Simulation summary

Calculations on AgIn2MnSe4 in I-42m with DFT (r2SCAN) yield a computed band-gap energy of 0.00 eV.

With HISS, we obtain for CaCl2O4 in Ccce a computed band-gap energy of 5.50 eV.

With HISS, we obtain for the (110) surface of Mg4Sc3Ag in P4/mmm (7.4 Å film) a computed band-gap energy of 0.00 eV.

With r2SCAN+D3(BJ), we obtain for V3S2 in I4/mmm a computed band-gap energy of 0.00 eV.

With DFT-PBEsol, we obtain for the (10-10) surface of CaZnGe in P-62m (17.9 Å film) a computed band-gap energy of 0.00 eV.

With hybrid DFT (HSE06), we obtain for the (100) surface of Mg2Pd5Al in Pbam (10.8 Å film) a computed band-gap energy of 0.00 eV.

With DFT (r2SCAN), we obtain for Cu3Ni2Pt in P3m1 a computed band-gap energy of 0.00 eV.

With HSEsol, we obtain for a (11-20) slab of AlHSiSr in P3m1 (8.4 Å slab) a computed band-gap energy of 1.12 eV. As measured, bulk AlHSiSr (P3m1) has an optical gap of 0.63 eV (at an unstated temperature, by optical absorption).

Calculations on a (11-20) surface slab of Hf2NZn (≈10-Å-thick layer with the outermost Zn substituted by Mg, indices in the ordered crystal's lattice basis) with hybrid DFT (HSE06) yield a computed band-gap energy of 0.00 eV.

With hybrid DFT (HSE06), we obtain for rock-salt YBi in Fm-3m a computed band-gap energy of 0.00 eV. Experimentally, YBi (Fm-3m) has a band gap of 0 eV (metallic, no gap).

Calculations on a (001) slab of dibarium silicide in Pnma (14.9 Å slab) with HSE12s yield a computed band-gap energy of 0.24 eV.

Calculations on the (100) surface of Cu8Si in I4/mmm (7.5 Å film) with HSE12 yield a computed band-gap energy of 0.00 eV.

With HSEsol, we obtain for InZr3 in P63/mmc a computed band-gap energy of 0.00 eV.

With HSE12s, we obtain for a two-dimensional crystal of Br2CdO2Sn2 in C2/m (1 ML) a computed band-gap energy of 3.31 eV.

Calculations on a (11-20) slab of NaS2Sc in R-3m (5.6 Å slab) with HISS yield a computed band-gap energy of 2.91 eV.

With optB88-vdW, we obtain for a (100) film of Fe10Si (about 10 Å thick, with Ru for the outermost Fe) a computed band-gap energy of 0.00 eV.

With hybrid DFT (HSE06), we obtain for ordered Sr3Al0.5Ga0.5O in Fm-3m a computed band-gap energy of 0.00 eV.

With mBEEF, we obtain for a two-dimensional crystal of ClIZr in C2/m (1 ML) a computed band-gap energy of 0.86 eV.

Calculations on I4MgRb2 in I4/mmm with GW (G0W0 from HSE06) yield a computed band-gap energy of 5.01 eV.

With hybrid DFT (HSE06), we obtain for a (11-20) slab of magnesium hexafluorostannate in R-3 (8.0 Å slab) a computed band-gap energy of 7.15 eV.

With hybrid DFT (HSE06), we obtain for As8IrPd3 in R-3 a computed band-gap energy of 0.00 eV.

Calculations on a (001) slab of Br2ORb4 in I4/mmm (8.5 Å slab) with WC yield a computed band-gap energy of 1.05 eV.

With HSEsol+SOC, we obtain for a (11-20) slab of Br6CsPbTl in P312 (15.1 Å slab) a computed band-gap energy of 2.26 eV.

Calculations on Hf3Si in I-4 with DFT (r2SCAN) yield a computed band-gap energy of 0.00 eV.

Calculations on a (010) slab of Ge3NiPt5 in Amm2 (11.5 Å slab) with DFT (r2SCAN) yield a computed band-gap energy of 0.00 eV.

With DFT-PBEsol, we obtain for the (100) surface of Ag8In in I4/mmm (13.0 Å film) a computed band-gap energy of 0.00 eV.

With hybrid DFT (HSE06), we obtain for the (010) surface of NiAs-type IrSn in P63/mmc (10.3 Å film) a computed band-gap energy of 0.00 eV.

With hybrid DFT (HSE06), we obtain for a (10-11) film of Fe3SnGe (about 8 Å thick (on the ordered crystal's own axes), with Co for the outermost Fe) a computed band-gap energy of 0.00 eV.

Calculations on a (0001) slab of Ag6Mg8Sn in R-3 (11.2 Å slab) with hybrid DFT (HSE06) yield a computed band-gap energy of 0.00 eV.

Calculations on CuNiTi4 in P4/mmm with DFT-PBEsol yield a computed band-gap energy of 0.00 eV.

Calculations on a (11-20) slab of FeLaSi2 in R-3m (3.9 Å slab) with DFT (r2SCAN) yield a computed band-gap energy of 0.00 eV.

Calculations on ordered Co3Al3.5Ga0.5 in Pm with hybrid DFT (HSE06) yield a computed band-gap energy of 0.00 eV.